DFT results

formula	symmetry	system	method	remark	result	observed
B3N2P	Amm2	-	PBE+D3(BJ)	-	CBM effective mass 0.21 m_0	-
LiTiWO₅	Amm2, No. 38	-1.5% uniaxial strain along [001]	DFT (PBEsol)	-	cell volume per atom 11.5 Å^3/atom	-
ZrSn₂S₄Se₂	P3m1, No. 156	-	PET-OMat-S+D3(BJ) (machine-learned potential)	-	lowest optical-branch frequency at the BZ center (negative for an imaginary mode) 24.09 cm^-1	-
CSi₃	R3m, No. 160	-	DFT (PBEsol)	-	electronic density of states near the Fermi level (within about 0.2 eV) 0.215 states/eV per atom; ⟨vF⟩ 7.587 10⁵ m/s	-
HfO2	Pbca	-	DFT (PBE)	-	cell volume per atom 11.7 Å^3/atom	volume 11.04 Å³/atom (diffraction)
merenskyite (PdTe₂)	-	+1% biaxial strain in the (0001) plane	DFT (PBE)	-	calculated bandgap 0.00 eV	unstrained PdTe2 (P-3m1): band gap 0 eV (a metal, no gap)
Sr₂NbSnO₆	P4/m, No. 83	-	PW91	doubtful	electronic density of states near the Fermi level (within about 0.2 eV) 0.092 states/eV per atom	-
HfZrO₄	P-4m2, No. 115	-1.2% biaxial strain in the (001) plane	DFT (PBEsol)	-	cell volume per atom 10.7 Å^3/atom	-
hexagonal BN	-	-2.4% uniaxial strain along [1-100]	rVV10	-	strain-induced change in total energy 13.82 meV/atom; uniaxial stress σ (positive in tension) -20.39 GPa	-
GaBNAs	P3m1, No. 156	-	PBE+D4	-	lowest optical-branch frequency at the BZ center (negative for an imaginary mode) 141.3 cm^-1	-
HfNbSn₂Te₈	Cm, No. 8	-	PBE+D3(BJ)	-	calculated density 7.188 g/cc; avg. NN distance rNN 2.849 angstrom; lattice constant a 25.66 angstrom; cell parameter along the b axis 3.837 angstrom; c 7.408 angstrom; lattice angle β of the conventional cell 104.3 °	-
GeSn₂N₄	I-42d, No. 122	at 16 GPa	DFT (PBE)	-	volume change -14.25 %	-
FePt	P-6m2, No. 187	-	rVV10	-	magnetic moment 1.56 μ_B/atom	FePt (L1_0, P4/mmm): saturation moment per atom 1.7 μB (approximate value, magnetometry)
Li₃FeN₂	Ibam, No. 72	+2.4% uniaxial strain along [010]	DFT (PBEsol)	-	magnetic moment 0.14 μ_B/atom	-
Ba₂TiNbO₆	P4/mmm, No. 123	-	DFT (r2SCAN)	-	calculated density 6.383 g/cc; avg. NN distance rNN 2.182 angstrom; lattice constant a 4.053 angstrom; c 8.098 angstrom; avg. NN distance at the Ba site (12 neighbors) 2.866 angstrom	-
SbAgF₄	R-3m, No. 166	-	SevenNet-0 (machine-learned potential)	-	single-crystal elastic constant C44 16.04 GPa	-